DFT results

crystal  space group  system  observed  method  remark  result
GeSi3  P2/m, no. 10  ε = +1% along [100], all other strain components zero  -  GFN1-xTB (tight binding)  -  min. optical phonon freq. at Γ (imag. as negative) 69.23 cm^-1
CdZnS2  P-4m2  -  -  Stillinger-Weber (force field)  -  cell volume per atom 22.2 Å³ per atom
GaB2Al3Sb6  P31m, no. 157  -  -  PBEsol+D3(BJ)  doubtful: it includes the strain energy of another functional's geometry  ΔEf 0.21 eV/atom
CdBaPF  P4/nmm, no. 129  -  -  PBE  -  calculated minimum vertical band gap 1.197 eV
B1 scandium nitride  -  -1.5% (001) biaxial strain  ScN (Fm-3m): highest zone-centre phonon = 340.7 cm⁻¹ (film, spectroscopic ellipsometry)  PBEsol  without LO-TO splitting  top zone-centre optical mode 354 cm^-1
AlInO3  P6_3/mmc, no. 194  pressurized to 6 GPa  -  LDA  -  cell volume per atom 10.4 Å³ per atom
SnNiAg2  Pmn2_1, no. 31  -2.4% (010) biaxial strain  -  PBEsol  -  DOS within ~0.2 eV of EF 0.464 states/eV per atom; strain energy 6.859 meV per atom; average in-plane stress (tensile positive) -2.842 GPa
AgScSSe  Cc  -  -  PBEsol0  -  calculated minimum vertical band gap 3.595 eV
CoFeB2  Pmc2_1, no. 26  ε = +2.4% along [001], all other strain components zero  -  PBE  -  calculated VBM–CBM gap 0.00 eV
Sr8K2Si3S5  Fmm2, no. 42  pressurized to 1 GPa  -  SevenNet-l3i5 (machine-learned potential)  -  cell volume per atom 28.8 Å³ per atom
BVO4  I-4  -0.8% uniaxial strain along [110]  -  r2SCAN  -  directional harmonic mean hole mass ⟨1/mh*⟩⁻¹ 2.236 mₑ
HfWSi4  F222  -  -  MACE-MPA-0 (machine-learned potential)  without LO-TO splitting  top zone-centre optical mode 343 cm^-1
TaRbF3  Pm-3m, no. 221  at the lattice parameters of RbVF3  -  PBE  doubtful: a missing or small moment may come from starting with too little spin, or none  mean NN distance 2.289 Å; mean bond length between the Ta site and its 6 nearest neighbours 2.114 Å
cubic lead titanate  Pm-3m, no. 221  -  PbTiO3 (P4mm): volume = 12.62 Å³/atom (298 K, diffraction)  r2SCAN  -  cell volume per atom 12.2 Å³ per atom
Co3Fe5  Im-3m, no. 229  +3% (111) biaxial strain  -  CHGNet 0.3.0 (machine-learned potential)  -  strain energy 17.73 meV per atom; average in-plane stress (tensile positive) 8.130 GPa
SnPtSe4  -  sheet  -  LDA  -  IP 5.71 eV
Zn4CuMn3  Im-3m, no. 229  -3% (111) biaxial strain  -  PBEsol  -  net spin moment 0.00 μ_B/atom
NbPb2AlO6  Pmm2, no. 25  -  -  PBEsol  -  cell volume per atom 12.2 Å³ per atom
Ga4TeSeS2  P3m1, no. 156  -3.6% (0001) biaxial strain  -  PBE+D3(BJ)  -  average in-plane stress (tensile positive) -4.662 GPa
orthorhombic platinum monogermanide  -  -  formation enthalpy = -91 kJ/mol (by direct synthesis calorimetry)  vdW-DF-cx  -  ΔEf -0.42 eV/atom
Mn2PCl  P3m1  spins alternating (0001) planes  -  RPBE+U  -  DOS within ~0.2 eV of EF 0.615 states/eV per atom; mean Fermi speed 2.093 10⁵ m/s; spin polarisation of the electronic states near the Fermi level 29.71 %; largest atomic spin magnetic moment 4.141 μ_B
InYN2  R-3m, no. 166  -  -  PBEsol  -  calculated minimum vertical band gap 1.913 eV
MgZnSi2O6  R3  -  -  PET-OMAD-S (machine-learned potential)  -  cell volume per atom 8.9 Å³ per atom
FeRuBi2O6  R3, no. 146  under uniaxial strain of -0.8% in the [0001] direction  -  PBEsol  -  calculated VBM–CBM gap 0.00 eV